First-principles data

Ge in P43212
functional: PBEsol
calculated Eg: 0.3 eV

Y2Ga3N5 in R-3m
functional: AM05
calculated Eg: 1.2 eV

ordered In0.25Ga0.25Al0.5P in Amm2
functional: PBE+D3
calculated Eg: 1.4 eV

delafossite AgTaN2
functional: PBEsol
calculated Eg: 0.8 eV

Ba2PbSn3O9 in P4/mmm, +3% uniaxial strain along [100], other dimensions held
functional: PBEsol
calculated Eg: 0.4 eV

Ge2Sc2O5 in P-3m1
functional: LDA
calculated Eg: 0.8 eV

ZnHgSSe in R3m
functional: HSE06@PBE
calculated Eg: 1.2 eV

Pt2AgZn in Pmmm, +2% biaxial strain in the (100) plane
functional: LDA
calculated Eg: 0.0 eV

BiVTe3, sheet
functional: r2SCAN+D3(BJ)
remark: doubtful: so small a gap may close between the k-points
calculated Eg: 0.1 eV

SnZrF6, sheet, -0.5% biaxial strain in its plane
functional: HSE06@PBE
calculated Eg: 6.5 eV

FeSbO4 in Cmmm
functional: rSCAN
calculated Eg: 1.4 eV

CaZn2P2 in P-3m1, -3% biaxial strain in the (10-10) plane
functional: r2SCAN+rVV10
calculated Eg: 0.7 eV

Sn2SiGe3 in P3m1, +1.5% biaxial strain in the (0001) plane
functional: vdW-DF
calculated Eg: 0.0 eV

Pt4Tl2Bi3Br3, sheet
functional: HSE06@PBE
calculated Eg: 1.9 eV

Ti2W3 in Fmmm, -0.75% biaxial strain in the (010) plane
functional: PBE
calculated Eg: 0.0 eV

CsSrBr3 in Pnma, -2.25% uniaxial strain along [010]
functional: HSE06
calculated Eg: 5.9 eV

MgZnO2 in R3m, -4.5% biaxial strain in the (0001) plane, other dimensions held
functional: HSE06@PBE
calculated Eg: 3.6 eV
measured: MgZnO2 (alloy, P63mc): band gap 4.5 eV (film)

vacancy-ordered double perovskite Cs2TeCl6 in Fm-3m, -1% biaxial strain in the (001) plane
functional: r²SCAN
calculated Eg: 2.8 eV
measured: unstrained Cs2TeCl6 (Fm-3m): optical gap 2.51 eV (powder, optical absorption edge)

SnSiGe2O8 in C2/m, C2/m order with 33% unlike pairs
functional: RPBE
calculated Eg: 1.6 eV

ordered Mg2Sn0.5Si0.5O4 in P3m1, on the lattice of Mg4GeSiO8
functional: HSE06
calculated Eg: 5.0 eV

GaBSb2 in P3m1
functional: HSEsol
calculated Eg: 0.0 eV

ordered Hf0.5Ti0.5S0.5Se1.5 in P3m1, +0.75% uniaxial strain along [11-20]
functional: vdW-DF2
calculated Eg: 0.0 eV

Ag4TeO5 in P-1, on the lattice of Na4TeO5
functional: PBE
calculated Eg: 0.0 eV

Zn4ZrGeSi2N8 in P1
functional: HSE06@PBE
calculated Eg: 3.6 eV